Simulation summary

orthorhombic V2O5 (Pmmn) / HSEsol / calculated largest gap near EF 3.598 eV / calculated E_LUMO − E_HOMO 3.598 eV; vs experiment: band gap 2.17 eV
Mg4IrZn (I4/m), Au dopant on an Ir site, 1/10 substitution / optB88-vdW / N(E) within ~0.4 eV of EF 0.407 states/eV per atom
Pb4S3Se (Pmmn), (100) facet, 10.5 Å slab / optB86b-vdW / conduction band minimum below the vacuum level 4.49 eV
V8Al (I4/mmm), (110) facet, 6.3 Å slab / GGA-PBEsol / E_vac − EF 4.84 eV
Nb12Al5SiC6 (P-62m) / MS0 / N(E) within ~0.4 eV of EF 0.351 states/eV per atom / mixing energy relative to Nb2AlC and Nb2SiC in the P63/mmc structure 5.907 meV atom⁻¹
Mg3RhAg2 (P-3m1), (10-10) facet, 7.8 Å slab / HSE / calculated bandgap energy 0.00 eV
Ba4V2Se5S3 (P1) / PET-OMat-S (machine-learned potential) / cell volume per atom 30.5 Å³ per atom
Cd4Zn4S3Se5 (P3m1), Cl substituting for Se (site 2 of 5), 1 in 15 / HSE / calculated largest gap near EF 1.254 eV / calculated E_LUMO − E_HOMO 0.000 eV
Cd4ZnS5 (Imm2) / HSEsol / calculated bandgap energy 2.08 eV
Y2IrNi3As4 (P-4m2), neutral Ir interstitial, 30-atom cell / GGA-PBEsol (remark: doubtful: a label or description may not fit the structure that was computed) / N(E) within ~0.4 eV of EF 0.450 states/eV per atom
Ti4Mo3 (R-3m), (10-11) facet, 11.3 Å slab / HSE / E_vac − EF 3.13 eV
SnCoGe (F-43m), (110) facet, 14.5 Å slab / DFT-LDA (remark: doubtful: it includes the strain energy of another functional's geometry) / surface energy σ 1.24 J/m^2
La3Cu4P4O2 (I4/mmm), (101) facet, 7.9 Å slab / r²SCAN+rVV10 / E_vac − EF 4.26 eV
ZrPd14Bi (P4/mmm), neutral Pd vacancy (site 4 of 5), 32-atom cell, μi = μi(pure element) / GGA-PBEsol / formation energy E_f 0.99 eV
RbKNaSb (P-3m1) / r²SCAN / hole eff. mass (directional harmonic avg.) 0.778 m₀
PtPdTe4 (C2/m) / GGA-PBEsol / elastic-constant Debye temperature TD 222.3 K
Fe8Co5Ni3 (P4mm), Ru dopant on a Fe site (site 8 of 8), Ru doping level: 6.25% / r²SCAN+rVV10 / N(E) within ~0.4 eV of EF 0.761 states/eV per atom / electron spin polarization in an energy window around EF -64.57 % / M_tot per cell 69.8 μ_B / largest on-site spin moment 3.182 μ_B
TiV5 (Cmmm), (100) facet, 8.6 Å slab / r²SCAN+D3(BJ)-ATM / surface energy σ 2.73 J/m^2
Pt3Pd13 (Amm2), neutral Pd vacancy (site 4 of 7), 32-atom cell, Pd-rich / r²SCAN / formation energy E_f 1.28 eV
Sr2Pt3NiAl4 (P-4m2), neutral Al vacancy (site 2 of 3), 30 atoms/cell / GGA-PBEsol / N(E) within ~0.4 eV of EF 0.509 states/eV per atom
LaY5Sb6 (C2/m), (010) facet, 19.6 Å slab / r²SCAN+rVV10 / calculated bandgap energy 0.00 eV
Cu8GaAl2 (P-1) / PET-MAD-S 1.6 (machine-learned potential) / E_f -0.14 eV/atom
Nb5Pd4As4 (I4/m), (110) facet, 7.4 Å slab / GGA-PBEsol / E_vac − EF 4.26 eV
hexagonal FeGe (P6/mmm) / GGA-PBEsol / lattice constant a 4.899 Å / unit-cell parameter c 3.972 Å; vs experiment: a = 4.993, c = 4.053 Å (B35 (CoSn-type) kagome, single crystal, 270 K, synchrotron single-crystal XRD)